First-principles data

We ran r²SCAN on HoFe5Al7 (Imm2) (remark: 4f moments left out) and found that its magnetization M is 0.81 μ_B/atom. In experiments on HoFe5Al7 (alloy, I4/mmm), the saturation moment per atom is 0.1538 μB (2 K, magnetization along the easy [110] axis).
We ran HSE on Cd2As2O7 (cadmium diarsenate) (C2/c) and found that its magnetization M is 0.00 μ_B/atom.
When Cs2AgMnCl6 (I4/mmm) is calculated with HSE, the magnetization M is 0.40 μ_B/atom.
We ran r²SCAN on NdNb2O6F (Imma) (remark: 4f moments left out) and found that its magnetization M is 0.00 μ_B/atom.
We ran r²SCAN on PbGa4O7 (Pmn21) and found that its magnetization M is 0.00 μ_B/atom.
When Sr8Y4CuW3O24 (P-1) is calculated with r²SCAN+U+rVV10, the magnetization M is 0.00 μ_B/atom.
We ran vdW-DF-cx on Bi2In2Te5 (P-3m1) and found that its magnetization M is 0.00 μ_B/atom.
When RuIn3 (P4_2/mnm) is calculated with r²SCAN, the magnetization M is 0.00 μ_B/atom.
When Fe3Co (P-6m2) is calculated with r²SCAN, the magnetization M is 2.52 μ_B/atom. As measured, Fe3Co (phase not stated) has a saturation moment per atom of 2.5 μB (approximate peak value of Fe-Co alloys near this composition).
We ran r²SCAN on ZrMn4Si2 (P4_2/mnm) and found that its magnetization M is 0.00 μ_B/atom.
When beta-potassium silyl (Pnma) is calculated with r²SCAN+rVV10, the magnetization M is 0.00 μ_B/atom.
We ran HSE on In8As7P (F-43m) and found that its magnetization M is 0.00 μ_B/atom.
When Sc2Si (Pnma) is calculated with r²SCAN+rVV10, the magnetization M is 0.60 μ_B/atom.
When HfNb2C2 (C2/c) is calculated with r²SCAN, the magnetization M is 0.00 μ_B/atom.
We ran r²SCAN on BaGe3 (I4/mmm) and found that its magnetization M is 0.00 μ_B/atom.
When rhombohedral copper scandium oxide is calculated with r²SCANh, the magnetization M is 0.00 μ_B/atom.